{"formula": "CuGe₂P₃", "sg": "#36", "xc": "HSE06+D3", "computed band gap [eV]": 0.9, "lab value": "CuGe2P3 (phase not stated): band gap 0.9 eV (298 K)"}
{"formula": "tantalum(V) oxide (Ta₂O₅)", "sg": "#12", "xc": "HSE06 hybrid DFT", "computed band gap [eV]": 3.8, "lab value": "Ta2O5 (orthorhombic): band gap 4.1 eV"}
{"formula": "r-BN", "sg": "R3m", "xc": "HSE06 hybrid DFT", "computed band gap [eV]": 5.4, "lab value": "optical gap 5.95 eV (3-layer polytype, 8 K, micro-photoluminescence)"}
{"formula": "BaPt2P2", "sg": "P4/mmm", "xc": "r2SCAN+rVV10", "computed band gap [eV]": 0.0}
{"formula": "AlAsO4", "sg": "P3121", "xc": "HSE06 hybrid DFT", "computed band gap [eV]": 6.3}
{"formula": "NaIrO₃", "sg": "#63", "xc": "DFT (PBEsol)", "computed band gap [eV]": 0.0}
{"formula": "RbB₂F₇", "sg": "#1", "xc": "HSE06 hybrid DFT", "computed band gap [eV]": 10.4}
{"formula": "Sr₃Sc₂O₅I₂", "sg": "#65", "xc": "r2SCAN+rVV10", "computed band gap [eV]": 4.5}
{"formula": "Cu₃GaBr₂Cl₄", "sg": "#157", "xc": "HSE06 hybrid DFT", "computed band gap [eV]": 2.7}
{"formula": "Ca₄BiO(BO₃)₃", "sg": "#8", "xc": "DD-r2SCANH with spin-orbit coupling", "computed band gap [eV]": 4.9}
{"formula": "Ge2Cl3F", "sg": "Cm", "xc": "HSE06 hybrid DFT", "computed band gap [eV]": 2.1}
{"formula": "lutetium oxide iodide (LuOI)", "sg": "#63", "xc": "HSE06 hybrid DFT", "computed band gap [eV]": 4.3}
{"formula": "SnB₅O₇F₃", "sg": "#36", "xc": "r2SCAN meta-GGA", "computed band gap [eV]": 5.4}
{"formula": "dipotassium triselenide (K₂Se₃)", "sg": "#36", "xc": "DD-r2SCANH with spin-orbit coupling", "computed band gap [eV]": 1.9}
{"formula": "RuP8", "sg": "C2/m", "xc": "HSE06 hybrid DFT", "computed band gap [eV]": 0.2}
{"formula": "CsLuZnSe₃", "sg": "#63", "xc": "DD-r2SCANH with spin-orbit coupling", "computed band gap [eV]": 3.7}
{"formula": "Ca2AcPd", "sg": "Pnma", "xc": "r2SCAN meta-GGA", "computed band gap [eV]": 0.0}
{"formula": "silver antimony disulfide (AgSbS₂)", "sg": "#227", "xc": "r2SCAN+rVV10", "computed band gap [eV]": 0.5, "lab value": "AgSbS2 (phase not stated): band gap 1.73 eV"}
{"formula": "LiBe₂F₅", "sg": "#5", "xc": "r2SCAN meta-GGA", "computed band gap [eV]": 8.6}
{"formula": "MgPtIr₂O₆", "sg": "#65", "xc": "r2SCAN meta-GGA", "computed band gap [eV]": 0.0}
{"formula": "MoO₂F₂·H₂O", "sg": "#11", "xc": "r2SCAN meta-GGA", "computed band gap [eV]": 3.3}
{"formula": "MgZr₂N₃", "sg": "#12", "xc": "DFT (PBEsol)", "computed band gap [eV]": 0.0}
{"formula": "Cd₂ScAsO₆", "sg": "#148", "xc": "HSE06 hybrid DFT", "computed band gap [eV]": 3.8}
{"formula": "Er₆MgPb", "sg": "#225", "xc": "r2SCAN meta-GGA", "remark": "4f levels left out", "computed band gap [eV]": 0.0}